compound  space group  case  method  remark  aggregate compressional wave velocity V_P [km/s]  speed of sound (shear waves, polycrystal) [km/s]  Debye temperature from elastic constants [K]  measured
Ni3Rh  Pm-3m  -  PET-OMat-S (machine-learned potential)  -  5.687  3.034  444.0  -
Zr2Ni2Ga  No. 65  -  PBEsol  -  5.095  2.604  345.4  -
Y2PdPtAu2Ag2  No. 21  -  r²SCAN  -  3.676  1.690  213.5  -
Al4Ga4P3As4Sb  Pm  -  PET-OMat-S+D3(BJ) (machine-learned potential)  -  5.472  3.103  363.8  -
Ca4Pd  No. 221  -  PET-OMat-S (machine-learned potential)  -  4.296  2.451  243.6  -
AgCuZn4  C2/m  -  PBEsol  -  4.260  1.917  268.5  -
BaCaCu4In2  Pmm2  -  PBEsol  -  3.447  1.719  209.2  -
Si3CN4  No. 6  -  PBEsol  -  9.652  5.765  864.2  -
LaRh2Pt3  No. 65  -  PBEsol  -  4.693  2.476  316.1  -
BC8 silicon  -  under an applied pressure of 4 GPa  PBEsol  -  8.415  4.817  616.9  Si (Fd-3m) at ambient pressure: longitudinal speed of sound 8.4 km/s (298 K), transverse speed of sound 5.84 km/s (approximate, anisotropic); Si (Ia-3) at ambient pressure: Debye temperature 517 K (polycrystal, calorimetric, low-temperature heat capacity)
PdPt5Sn2  No. 139  -  PBEsol  -  4.318  2.057  273.4  -
LiNbOsSi  No. 216  -  SevenNet-l3i5+D3(BJ) (machine-learned potential)  -  6.583  1.543  218.5  -
Hf3TiCN3  No. 221  -  SevenNet-l3i5 (machine-learned potential)  -  6.379  3.552  521.4  -
CsRb5Cl2Br4  No. 12  -  PBEsol  -  2.660  1.454  141.9  -
InAlGa2P2Bi2  No. 38  -  HSE06  -  4.136  2.344  258.4  -
Cd3GeN  Pm-3m  -  PET-MAD-S 1.6 (machine-learned potential)  -  3.697  1.433  182.8  -
GaAl2PSb2  No. 44  -  PBEsol  -  4.991  2.825  316.5  -
GaBP2  Cm  -  PET-MAD-S 1.6 (machine-learned potential)  -  7.764  4.760  627.9  -
Co2NiCu3Sn6  No. 148  -  PBEsol  -  4.559  2.386  307.1  -
Co2NiSi3P6  No. 5  -  PBEsol  -  6.674  3.089  408.2  -
Ga3PAsSb  No. 20  -  PBEsol  -  4.861  2.833  326.7  -
ScTiNi4  F-43m  -  PET-OMat-S (machine-learned potential)  -  6.009  3.132  443.2  -
TaAl2W6Ti3  No. 44  -  PBEsol  -  4.818  2.403  320.5  -
Zr6NiInGa  P-6  -  HSE06  -  5.240  2.917  352.0  -
ZnCdTi4O10  Amm2  -  PBEsol  -  5.450  2.171  305.5  -
Ti4Al3Ag  I4/mmm  -  PBEsol  -  6.392  3.460  457.2  -
TaRuFe4  No. 216  -  r²SCAN  doubtful  5.578  3.067  432.5  -
Ir3Sn2Pb  No. 155  -  PBEsol  -  4.082  1.994  246.8  -
Sr2ScAlO6  No. 225  -  PET-OMAD-S (machine-learned potential)  -  6.956  3.623  526.0  -
Cu2ZnSnS2TeSe  No. 8  -  PBEsol  -  4.347  2.194  260.7  -
Ba3GaO  No. 221  -  MACE-MPA-0 (machine-learned potential)  -  3.260  1.841  190.6  -
LiZrRhSn  No. 216  -  SevenNet-l3i5 (machine-learned potential)  -  4.637  1.910  250.3  -